- Fe₂ClF₅ (Imm2): a study of an altermagnet's splitting in HSE06 (with r2SCAN+U's k-mesh correction) HSE06 mean altermagnetic band splitting 0.081 eV
- Nb3Se2I4 (Cc): r2SCAN+rVV10 density 6.08 g/cm³, cohesive energy (E_coh) 4.24 eV atom⁻¹
- CsAu (F4̄3m): DFT (r2SCAN) density 4.08 g/cm³, signed distance to the hull of all other phases (positive above) 208 meV atom⁻¹, cohesive energy (E_coh) 2.21 eV atom⁻¹ [observed: CsAu (CsCl type, Pm-3m): density = 7.065 g/cm³]
- Fe₂V₃O₈ (Cmc2₁): r2SCAN+U+rVV10 density 4.74 g/cm³, signed distance to the hull of all other phases (positive above) 37 meV atom⁻¹
- Lu₂VO₅ (C2/m): DFT (r2SCAN) density 8.21 g/cm³, cohesive energy (E_coh) 6.89 eV atom⁻¹
- NaCuTi₂O₆ (Cmmm): DFT (r2SCAN) ΔH_f -2.41 eV atom⁻¹
- LaIrGe₂ (Cmcm): DFT (r2SCAN) density 9.48 g/cm³, signed distance to the hull of all other phases (positive above) -24 meV atom⁻¹, cohesive energy (E_coh) 5.60 eV atom⁻¹, DOS at the Fermi level 0.45 per eV per atom
- BaReO₃ (Pm3̄m): DFT (r2SCAN) theoretical minimum direct band gap 1.66 eV
- CaCo2 (Fd-3m): DFT (r2SCAN) density 5.59 g/cm³, signed distance to the hull of all other phases (positive above) 181 meV atom⁻¹, cohesive energy (E_coh) 3.66 eV atom⁻¹, DOS at the Fermi level 0.71 per eV per atom
- PSI (P2₁/c): rev-vdW-DF2 ΔH_f -0.13 eV atom⁻¹
- CsAuHg (Pnma): DFT (r2SCAN) mean atomic volume 32.8 A^3/atom
- K₆Po₂Te (Immm): r2SCAN+rVV10 density 3.09 g/cm³, signed distance to the hull of all other phases (positive above) 4 meV atom⁻¹, cohesive energy (E_coh) 2.55 eV atom⁻¹
- RbYSe₂ (R3̄m): HSEsol theoretical band gap 2.67 eV
- NbVI6 (P-31m): r2SCAN+rVV10 density 5.25 g/cm³, signed distance to the hull of all other phases (positive above) 2 meV atom⁻¹, cohesive energy (E_coh) 3.23 eV atom⁻¹
- Co₃Ni₃N₂ (P321): DFT (PBEsol) (remark: the magnetic order is undecided) max. atomic moment 0.62 μB, magnetisation μ_0M 0.00 T, unsigned degree of spin polarisation at E_F 0.0 %, energy change from FM to the most stable non-FM ordering -1 meV per magnetic atom
- Cs2Ag2ZrTe4 (C222): DFT (PBE) mean atomic volume 38.3 A^3/atom [observed: volume = 35.74 Å³/atom (diffraction)]